Simulation summary

formula & space group & case & functional & remark & calculated bandgap [eV] & measured \\
\hline
half-Heusler TaRhSn & - & - & LDA+SOC & - & 0.89 & - \\
monoclinic Sr4SnGeO8 & C2/m & - & DFT (PBEsol) & - & 2.83 & - \\
ZrTiSi & P-62m & - & rev-vdW-DF2 & - & 0.00 & - \\
monoclinic Cu2CoCrO4 & C2/m & +1.2% (001) biaxial strain & DFT (r2SCAN) & doubtful: the run may have ended in a false, metastable or unconverged electronic or spin state & 0.00 & - \\
rhombohedral barium metatitanate (BaTiO3) & R-3 & - & GW (G0W0 from r2SCAN) & - & 5.49 & BaTiO3 (P4mm): band gap = 3.3 eV \\
rhombohedral Mg2Zn3S5 & R3m & - & AM05 & - & 2.31 & - \\
Cd3HgS2Te2 & P3m1 & +1% uniaxial strain along [0001] & hybrid DFT (HSE06) & - & 0.18 & - \\
tetragonal MoNi4 & I4/m & -3% (001) biaxial strain & HISS & - & 0.00 & unstrained MoNi4 (I4/m): band gap = 0 eV (metallic, no gap) \\
orthorhombic PbSn & Pmna & - & HISS & - & 0.00 & - \\
tetragonal Sn4S5 & I4/m & +2.4% (110) biaxial strain & vdW-DF3-opt2 & - & 0.00 & - \\
tetragonal Ta2Ir & I4/mcm & - & hybrid DFT (HSE06) & - & 0.00 & - \\
trigonal bismuth oxysulphide (Bi2O2S) & P-3m1 & +2% biaxial strain parallel to (0001), zero out-of-plane strain & SOGGA11 & - & 1.68 & - \\